DFT results

compound, space group, case, functional, remark, result, experimental value
SrTiAs2O8, #15, -, HSE06, -, calculated E_g (direct) 4.380 eV, -
Ca3Au2AgAl3, P-62m, on the lattice of Ca3Au2AgIn3, r2SCAN, -, average nearest-neighbor distance 2.947 Å; mean bond length between the Al site and its 4 nearest neighbours 2.915 Å, -
Cd3HgTe4, Pmm2, -, r2SCAN, -, mean atomic volume 35 Å³ per atom, -
MgNa2SnS4, #82, -, PBEsol, -, static ε_r 8, -
MnCo3Fe2Ni2, #115, -, MS-B86bl, not the ground state; doubtful: it includes the strain energy of another functional's geometry, E_f 0.0 eV/atom, -
C4Cl4S3, #2, P = 1 GPa, r2SCAN+rVV10, -, calculated E_g (direct) 2.206 eV, -
HfZrTaSe6, #146, -, r2SCAN+D3(BJ), -, calculated energy gap 0.0 eV, -
cubic BaZrO3, -, -, HSE06, -, calculated energy gap 4.8 eV, "band gap = 5.0 eV (perovskite, powder, optical spectroscopy)"